{"compound": "KSrBr3", "space_group": "P4/mbm", "method": "DFT-PBE", "remark": "without LO-TO splitting", "top optical phonon [cm⁻¹]": 165}
{"compound": "cubic Laves phase LuCo2", "space_group": "Fd-3m", "method": "CHGNet 0.3.0 (machine-learned potential)", "remark": "without LO-TO splitting", "top optical phonon [cm⁻¹]": 127}
{"compound": "2H-CuInO2", "space_group": "P63/mmc", "system": "+1.6% biaxial strain in the (11-20) plane, other dimensions held", "experiment": "unstrained CuInO2 (3-layer polytype, R-3m): highest zone-centre phonon = 678 cm⁻¹ (powder, Raman)", "method": "DFT-PBE", "remark": "without LO-TO splitting", "top optical phonon [cm⁻¹]": 634}
{"compound": "CdHgSTe", "space_group": "R3m", "method": "DFT-PBEsol", "remark": "without LO-TO splitting", "top optical phonon [cm⁻¹]": 257}
{"compound": "HfZrO4", "space_group": "#65", "system": "uniaxial strain ∥ [100]: +3%", "method": "DFT-PBEsol", "remark": "without LO-TO splitting", "top optical phonon [cm⁻¹]": 761}
{"compound": "SnSi7C8", "space_group": "#156", "system": "uniaxial strain ∥ [0001]: -3%", "method": "DFT-PBEsol", "remark": "without LO-TO splitting", "top optical phonon [cm⁻¹]": 977}
{"compound": "ZnO", "space_group": "F-43m", "system": "+2% biaxial strain in the (111) plane, other dimensions held", "experiment": "unstrained ZnO (P63mc): highest zone-centre phonon = 551.7 cm⁻¹ (single crystal, 10 K, inelastic neutron scattering)", "method": "PET-MAD-S 1.6 (machine-learned potential)", "remark": "without LO-TO splitting", "top optical phonon [cm⁻¹]": 362}
{"compound": "L10 TiGa", "system": "(001) plane strained biaxially by -1.2%", "method": "DFT (r2SCAN)", "remark": "without LO-TO splitting", "top optical phonon [cm⁻¹]": 272}
{"compound": "2H-SnS2", "space_group": "P-3m1", "system": "-1% biaxial strain in the (0001) plane", "experiment": "unstrained SnS2 (P-3m1): highest zone-centre phonon = 339 cm⁻¹ (single crystal, room-temperature far-infrared reflectivity)", "method": "PBE+D3(BJ)", "remark": "without LO-TO splitting", "top optical phonon [cm⁻¹]": 339}
{"compound": "IrCuAl2", "space_group": "#99", "method": "PET-OMat-S (machine-learned potential)", "remark": "without LO-TO splitting", "top optical phonon [cm⁻¹]": 361}
{"compound": "B1 InN", "system": "with the lattice vectors of HfN", "experiment": "InN (F-43m): highest zone-centre phonon = 457 cm⁻¹ (film, Raman scattering)", "method": "DFT-PBE", "remark": "without LO-TO splitting", "top optical phonon [cm⁻¹]": 368}
{"compound": "GeSi3", "space_group": "P3m1", "system": "+1% biaxial strain in the (10-10) plane", "experiment": "Si0.75Ge0.25 (diamond-type random alloy, Fd-3m): highest zone-centre phonon = 502 cm⁻¹ (film, 300 K, Raman scattering)", "method": "DFT-PBE", "remark": "without LO-TO splitting", "top optical phonon [cm⁻¹]": 476}
{"compound": "HgMg3S3Se", "space_group": "#156", "method": "PET-OMat-S (machine-learned potential)", "remark": "without LO-TO splitting", "top optical phonon [cm⁻¹]": 355}
{"compound": "Na3As", "space_group": "#225", "method": "DFT-PBEsol", "remark": "without LO-TO splitting", "top optical phonon [cm⁻¹]": 176}
{"compound": "Ge3Sn3N8", "space_group": "#6", "method": "PET-MAD-S 1.6 (machine-learned potential)", "remark": "without LO-TO splitting", "top optical phonon [cm⁻¹]": 869}
{"compound": "BaSc2ZrO6", "space_group": "#123", "method": "SevenNet-0+D3(BJ) (machine-learned potential)", "remark": "without LO-TO splitting", "top optical phonon [cm⁻¹]": 830}